Formula & Space group & System & Method & Remark & Result & expt. \\
\hline
tetragonal ordered InP$_{0.5}$Sb$_{0.5}$ & P$\bar{4}$m2 & at p = 6 GPa & HSEsol & - & calculated band gap 0.0 eV & - \\
C6H3Cl2NO2 & P21/m & at 2 GPa & r²SCAN+D3(BJ) & without LO-TO splitting & highest zone-center phonon 3239 cm-1 & - \\
CuInSeS & Cc & - & HISS & - & calculated band gap 1.5 eV & CuInSeS (alloy, I-42d): band gap = 1.2 eV \\
tetragonal Sc$_{5}$RuPd$_{4}$ & P4/mmm & - & SevenNet-l3i5 (machine-learned potential) & - & shear modulus (Hill average) 26.38 GPa; Young's modulus (Hill average) 73.94 GPa; elastic constant C11 156.5 GPa; elastic constant C12 109.9 GPa; elastic constant C13 110.4 GPa; elastic constant C33 152.9 GPa & - \\
hexagonal ZnPbTi$_{4}$N$_{2}$ & P$\bar{6}$m2 & - & HSE06 & - & calculated band gap 0.0 eV & - \\
tetragonal ZnSc$_{2}$Zr & P4/mmm & - & BEEF-vdW & - & volume 21 Å³/atom & - \\
K2Au2TiSe4 & C222 & - & HSE06 & - & calculated smallest direct gap 2.231 eV; median energy of the optical transitions 5.470 eV & - \\
monoclinic Fe$_{8}$Al$_{2}$Si & C2/m & ferromagnetic configuration & PBEsol & - & density of states within about 0.4 eV of the Fermi level 1.011 states/eV per atom; spin polarisation near the Fermi level 31.72 %; largest spin moment on one atom 2.014 μB & - \\
monoclinic Lu$_{2}$Mo$_{2}$C$_{3}$ & C2/m & - & PBEsol & - & reflectance at 589 nm 48.88 %; refractive index at 589 nm 3.401; extinction coefficient at 589 nm 2.691; refractive index at 193 nm 2.029; extinction coefficient at 193 nm 2.115 & - \\
tetragonal BaYPdNiO$_{5}$ & P4mm & at p = 2.5 GPa & PBEsol & - & volume 12 Å³/atom & - \\
L12 Ni3Sn & Pm-3m & +0.5% biaxial strain in the (001) plane & OFR2 & - & volume 12 Å³/atom & unstrained Ni3Sn (Pm-3m): volume = 13.03 Å³/atom (diffraction) \\
tetragonal Mn$_{5}$ZnGa$_{4}$ & P4/mmm & +2.4% (001) biaxial strain, out-of-plane dimension fixed & PBEsol & doubtful & energy relative to the unstrained cell 14.33 meV/atom & - \\
tetragonal Sc$_{5}$RuAg$_{4}$ & P4/mmm & - & PBEsol & - & elastic constant C33 132.6 GPa; elastic constant C44 48.27 GPa; Poisson's ratio (Hill average) 0.326; longitudinal speed of sound in a polycrystal 4.803 km/s; transverse speed of sound in a polycrystal 2.441 km/s; elastic Debye temperature 307.6 K & - \\
orthorhombic ordered Sr$_{0.5}$Ca$_{0.5}$La$_{2}$O$_{4}$ & Amm2 & - & MS-PBEl & doubtful: it includes the strain energy of another functional's geometry & formation energy -3.1 eV/atom & - \\
triclinic Pd$_{2}$Li$_{13}$ & P$\bar{1}$ & - & PET-OMat-S (machine-learned potential) & without LO-TO splitting & highest zone-center phonon 380 cm-1 & - \\
tetragonal Ti$_{2}$SiAsTe$_{2}$ & P$\bar{4}$m2 & - & HSE06+D3(BJ) & - & calculated band gap 0.0 eV & - \\